Calculated properties

| Formula | Symmetry | Case | Theory | Remark | Result | measured |
|---|---|---|---|---|---|---|
| SrMnIrP2 | I-4m2 | - | PET-OMat-S (machine-learned potential) | without LO-TO splitting | highest phonon wavenumber at q = 0 (without LO–TO splitting) 384 1/cm | - |
| BiIn | P4/mmm | - | r2SCAN-L | - | V/N 30.4 Å^3/atom | BiIn (P4/nmm): volume = 29.88 Å³/atom (diffraction) |
| CuAgHgGeS3Te | P1 | - | r2SCAN | - | mass density 5.925 g/cm^3; mean nearest-neighbour distance 2.378 Å; length of lattice vector a 5.746 Å; b-axis length 5.858 Å; lattice constant c 6.828 Å; mean Ag–neighbor distance (4 nearest neighbors) 2.608 Å | - |
| W3SiGe5 | C2 | +5.4% shear strain between [001] and [010] | PBEsol | - | minimum optical phonon frequency ω_min at the Γ point (imaginary modes negative) 109.4 1/cm | - |
| La6As2PSb3 | C2/m | - | r2SCAN | - | enthalpy of formation -1.67 eV atom⁻¹ | - |
| CaO (calcia) | - | +2% biaxial strain in the (110) plane, other dimensions held | rigid-ion Morse (force field) | - | ΔE vs. the undeformed cell 8.964 meV atom⁻¹; mean biaxial stress (tension positive) 5.001 GPa | - |
| W2V2CN3 | Pm | - | r2SCAN+rVV10 | doubtful: it includes the strain energy of another functional's geometry | enthalpy of formation -0.60 eV atom⁻¹ | - |
| Na3Ag2AuF6 | C2/m | +0.8% biaxial strain in the (001) plane | SevenNet-0 (machine-learned potential) | - | V/N 16.6 Å^3/atom | - |
| Sr3Se2Te | P-3m1 | - | r2SCAN | - | effective mass of electrons 0.38 mₑ | - |
| CaSnPbTe3 | Imm2 | - | optB88-vdW | doubtful: it includes the strain energy of another functional's geometry | ΔE_mix vs. Immm CaPb2Te3 and Immm CaSn2Te3 1.236 meV atom⁻¹ | - |
| AuCrO2 | P63/mmc | - | PBEsol | not the ground state | total magnetic moment per atom 0.75 μB/atom | - |
| Hf2TaWC4 | I4/mmm | - | TPSS | - | theoretical energy band gap 0.00 eV | - |
| MgPtIn | F-43m | - | PET-OMat-S (machine-learned potential) | - | V/N 21.7 Å^3/atom | - |
| BaIrGe2 | R-3m | - | PBEsol | without LO-TO splitting | highest phonon wavenumber at q = 0 (without LO–TO splitting) 195 1/cm | - |
| Cs4Na4Po3Te | I4mm | - | PBEsol | - | V/N 41.0 Å^3/atom | - |
| HfPtSi | F-43m | +2% uniaxial strain along [001], other dimensions held | MGGAC | - | theoretical energy band gap 1.23 eV | - |
| Ag2PbO2 (silver plumbite) | C2/c | +2.4% biaxial strain in the (010) plane, other dimensions held | HSE06 | - | theoretical energy band gap 2.48 eV | - |
| Sr3As2 (tristrontium diarsenide) | P-3m1 | - | PBEsol | without LO-TO splitting | highest phonon wavenumber at q = 0 (without LO–TO splitting) 159 1/cm | - |
| TaVSn2 | I4mm | at 1 GPa | HSE06 | - | N(E) within ~0.2 eV of E_F 0.636 states/eV per atom; average v_F 3.226 10⁵ m/s | - |
| RuIr3 | I4/mmm | - | PBEsol | - | enthalpy of formation -0.03 eV atom⁻¹ | - |
| Rb2YSbTe4 | P2/m | - | SCAN | - | theoretical E_g (direct) 1.399 eV | - |
| Mg2Zn2CdO5 | Cm | - | MACE-MPA-0 (machine-learned potential) | - | B_0 109 GPa | - |
| CsRbBr2 | R-3m | at 3 GPa | AM05 | - | V/N 38.7 Å^3/atom | - |
| ZnSm2Y | P4mm | - | PET-OMat-S (machine-learned potential) | - | Voigt–Reuss–Hill shear modulus 23.41 GPa; Young's modulus E in the Hill approximation 58.84 GPa; C11 67.59 GPa; C12 26.24 GPa; C13 30.38 GPa; C33 54.70 GPa | - |